Simulation summary

We ran GGA-PBEsol on Ti3GeO8 (C2) (remark: without LO-TO splitting) and found that its highest phonon wavenumber at q = 0 (without LO–TO splitting) is 1017 cm^-1.

When zinc-blende GaSb (F-43m) (+1.5% (110) biaxial strain) is calculated with revPBE+D3(BJ) (remark: without LO-TO splitting), the highest phonon wavenumber at q = 0 (without LO–TO splitting) is 224 cm^-1. Experiment gives GaSb (F-43m) a highest zone-centre phonon of 226 cm⁻¹ (by Raman scattering, on a bulk sample).

We ran GGA-PBEsol on a 2D sheet of ZrHf2S2Se4 (remark: without LO-TO splitting) and found that its highest phonon wavenumber at q = 0 (without LO–TO splitting) is 302 cm^-1.

When Al3PAs2 (Imm2) is calculated with GFN1-xTB (tight binding) (remark: without LO-TO splitting), the highest phonon wavenumber at q = 0 (without LO–TO splitting) is 404 cm^-1.

We ran rigid-ion Morse (force field) on rutile SnO2 (P42/mnm) (uniaxially strained by +1.5% along [100], zero transverse strain) (remark: without LO-TO splitting) and found that its highest phonon wavenumber at q = 0 (without LO–TO splitting) is 835 cm^-1. When unstrained SnO2 (rutile, P42/mnm) is measured, the highest zone-centre phonon is 782 cm⁻¹ (single crystal, B2g).

We ran GFN1-xTB (tight binding) on ZrWS4 (P-3m1) (remark: doubtful: it relaxed to a cell whose proportions differ from the given one's by over 8%; without LO-TO splitting) and found that its highest phonon wavenumber at q = 0 (without LO–TO splitting) is 396 cm^-1.

When a 2D sheet of BiAgPCl (strained +2% along both in-plane axes) is calculated with GGA-PBEsol (remark: without LO-TO splitting), the highest phonon wavenumber at q = 0 (without LO–TO splitting) is 303 cm^-1.

We ran r2SCAN+rVV10 on TlGaSSe (P-6m2) (remark: without LO-TO splitting) and found that its highest phonon wavenumber at q = 0 (without LO–TO splitting) is 319 cm^-1.

We ran PET-MAD-S 1.6 (machine-learned potential) on TiSnBa2Se6 (Pmm2) (remark: without LO-TO splitting) and found that its highest phonon wavenumber at q = 0 (without LO–TO splitting) is 318 cm^-1.

When Ga2TeSe (P3m1) is calculated with LDA (remark: without LO-TO splitting), the highest phonon wavenumber at q = 0 (without LO–TO splitting) is 300 cm^-1.

We ran GGA-PBEsol on Sc2GaAlSe6 (R3) (remark: without LO-TO splitting) and found that its highest phonon wavenumber at q = 0 (without LO–TO splitting) is 321 cm^-1.

We ran GGA-PBEsol on SrKCO3F (P-6m2) (+1.5% uniaxial deformation along [0001]) (remark: without LO-TO splitting) and found that its highest phonon wavenumber at q = 0 (without LO–TO splitting) is 1430 cm^-1.

We ran rigid-ion Morse (force field) on ZnSc2O4 (R3m) (remark: without LO-TO splitting) and found that its highest phonon wavenumber at q = 0 (without LO–TO splitting) is 883 cm^-1.

We ran PET-OMat-S (machine-learned potential) on Al2SbAs (P-4m2) (remark: without LO-TO splitting) and found that its highest phonon wavenumber at q = 0 (without LO–TO splitting) is 355 cm^-1.

When CaZrO3 (P3m1) (-2% biaxial strain in the (0001) plane) is calculated with rigid-ion Morse (force field) (remark: without LO-TO splitting), the highest phonon wavenumber at q = 0 (without LO–TO splitting) is 837 cm^-1.

When SnPbS2 (Pmm2) is calculated with GGA-PBEsol (remark: without LO-TO splitting), the highest phonon wavenumber at q = 0 (without LO–TO splitting) is 141 cm^-1.

When RbYS2 (R-3m) (-1% biaxial strain in the (11-20) plane) is calculated with PET-OMAD-S (machine-learned potential) (remark: without LO-TO splitting), the highest phonon wavenumber at q = 0 (without LO–TO splitting) is 269 cm^-1.

We ran EAM (force field) on Cu2AgCo (P2/m) (remark: without LO-TO splitting) and found that its highest phonon wavenumber at q = 0 (without LO–TO splitting) is 255 cm^-1.

When Zn2AgMg (Fm-3m) is calculated with PET-OMat-S (machine-learned potential) (remark: without LO-TO splitting), the highest phonon wavenumber at q = 0 (without LO–TO splitting) is 226 cm^-1.

We ran EAM (force field) on WCu (Pm-3m) (remark: without LO-TO splitting) and found that its highest phonon wavenumber at q = 0 (without LO–TO splitting) is 232 cm^-1.

When SnLa2 (P63/mmc) (same cell size and shape as La2Pb) is calculated with GGA-PBE (remark: without LO-TO splitting), the highest phonon wavenumber at q = 0 (without LO–TO splitting) is 118 cm^-1.

When HgCd2S2Se (Cm) is calculated with Stillinger-Weber (force field) (remark: without LO-TO splitting), the highest phonon wavenumber at q = 0 (without LO–TO splitting) is 365 cm^-1.

When Fe2CoNi (P4/mmm) is calculated with EAM (force field) (remark: without LO-TO splitting), the highest phonon wavenumber at q = 0 (without LO–TO splitting) is 301 cm^-1.

When ZrHfGeO6 (P3m1) is calculated with SevenNet-0 (machine-learned potential) (remark: without LO-TO splitting), the highest phonon wavenumber at q = 0 (without LO–TO splitting) is 591 cm^-1.

When SnSiO4 (F-43m) is calculated with GGA-PBEsol (remark: without LO-TO splitting), the highest phonon wavenumber at q = 0 (without LO–TO splitting) is 1080 cm^-1.

We ran SevenNet-0 (machine-learned potential) on Sn2Hf2S7Se (Cm) (remark: without LO-TO splitting) and found that its highest phonon wavenumber at q = 0 (without LO–TO splitting) is 299 cm^-1.

When rosiaite (PbSb2O6) is calculated with GGA-PBEsol (remark: without LO-TO splitting), the highest phonon wavenumber at q = 0 (without LO–TO splitting) is 630 cm^-1.

When dhcp Al (P63/mmc) is calculated with MACE-MPA-0 (machine-learned potential) (remark: without LO-TO splitting), the highest phonon wavenumber at q = 0 (without LO–TO splitting) is 245 cm^-1.

We ran PBE+D3(BJ) on In2SeS (P-6m2) (remark: without LO-TO splitting) and found that its highest phonon wavenumber at q = 0 (without LO–TO splitting) is 272 cm^-1.

We ran PET-OMAD-S (machine-learned potential) on AlAg2Zn2As (P4mm) (remark: without LO-TO splitting) and found that its highest phonon wavenumber at q = 0 (without LO–TO splitting) is 249 cm^-1.

When Ge3Si (P3m1) (uniaxially strained by -1.5% along [0001], zero transverse strain) is calculated with GGA-PBEsol (remark: without LO-TO splitting), the highest phonon wavenumber at q = 0 (without LO–TO splitting) is 400 cm^-1.

When InGaN2 (P-4m2) (-1% biaxial strain in the (001) plane) is calculated with SevenNet-0 (machine-learned potential) (remark: without LO-TO splitting), the highest phonon wavenumber at q = 0 (without LO–TO splitting) is 598 cm^-1.